Simulation summary

Compound  Space group  System  observed  Method  Remark  Result
Ga₂Al₂N₃Sb  C2, no. 5  -  -  r²SCAN  -  mean density of states in a window of roughly ±0.2 eV centred on E_F 0.033 states/eV per atom
Rb₂ZnSnTe₄  I4̄2m, no. 121  lattice parameters set to Rb₂ZnGeTe₄ values  -  PBE0  -  calculated energy band gap 2.20 eV
NaGaS₂  P3̄m1, no. 164  -  -  LDA  -  hole effective mass (harmonic mean over directions) 0.560 m0
KRbNa2Se2  P4mm  -  -  GGA-PBEsol  -  E_f -1.08 eV/atom
Ti₂TaC₃  P3̄m1, no. 164  -  -  r²SCAN  without LO-TO splitting  maximum zone-center phonon frequency (no LO-TO splitting) 672 cm⁻¹
LiTiNO  Pmmn, no. 59  -  -  TASK  doubtful  electron band mass 0.96 m0
ZrHf₂S₂Se₄  C2, no. 5  -  -  rVV10  -  lowest zone-center optical phonon frequency (negative if imaginary) 51.58 cm⁻¹
BaMn₂Bi₂O  P4/mmm, no. 123  -  -  LDA  -  mean density of states in a window of roughly ±0.4 eV centred on E_F 0.560 states/eV per atom; largest local magnetic moment (spin contribution) 3.227 μB
antiperovskite Cr₃PtN  -  -  -  r²SCAN  not the ground state; doubtful  lowest zone-center optical phonon frequency (negative if imaginary) -108.4 cm⁻¹
BaCe₂Se₃  P3̄m1, no. 164  -  -  HSE  -  total magnetic moment per atom 0.50 μB/atom
Ta3Cr  Pm-3n  on the lattice of Mo3Cr  -  GGA-PBEsol  -  mean density of states in a window of roughly ±0.2 eV centred on E_F 1.249 states/eV per atom; DOS spin polarization near E_F -0.84 %
TiNb2  Fd-3m  on the lattice of TiW2  -  r²SCAN  -  nearest-neighbor distance averaged over all atoms 2.781 angstrom; average nearest-neighbor distance at the 6-coordinate Nb site 2.630 angstrom
PtSnTe3S  P3m1  -  -  r²SCAN+D3(BJ)  -  lowest zone-center optical phonon frequency (negative if imaginary) 28.32 cm⁻¹
ilmenite-type calcium stannate  -  -2% [112̄0] uniaxial strain  unstrained CaSnO3 (R-3): band gap 4.4 eV (powder, optical absorption)  r²SCAN+D3(BJ)-ATM  -  calculated energy band gap 3.88 eV
Ti₂TaSi₃  Pmmm, no. 47  -  -  MACE-MPA-0 (machine-learned potential)  -  lowest zone-center optical phonon frequency (negative if imaginary) -107.1 cm⁻¹
SrCaRu₂Si₂  P4mm, no. 99  -  -  GGA-PBEsol  -  volume 21.0 Å³ per atom
KInS  P2₁/m, no. 11  -  -  r²SCAN+rVV10+SOC  -  volume 28.8 Å³ per atom
arsenic sulfoiodide  C2/m, no. 12  -  -  HSE06+D3(BJ)  -  calculated energy band gap 1.74 eV
ZrMo2C  Cmmm  on the lattice of ZrTa2C  -  r²SCAN  -  calculated energy band gap 0.00 eV
nickel digermanide  Fm3̄m, no. 225  -  -  PBEsol+DMFT  -  calculated energy band gap 0.00 eV
SrHfAs₂O₈  P3̄m1, no. 164  -  -  GGA-PBEsol  -  volume 15.1 Å³ per atom
C40 TiSi2  P6222  -  -  TM  -  mean density of states in a window of roughly ±0.2 eV centred on E_F 0.399 states/eV per atom
Bi₇SbSe₁₂  Pm, no. 6  -  -  r²SCAN+D3(BJ)  -  hole effective mass (harmonic mean over directions) 1.288 m0; maximum zone-centre phonon frequency ω_max of the modelled cell 209.9 cm⁻¹; formation energy referenced to the Pnma phases of Sb₂Se₃ and Bi₂Se₃ 0.609 meV per atom
Hf₃P₄  R3̄m, no. 166  -  -  r²SCAN  -  volume 17.8 Å³ per atom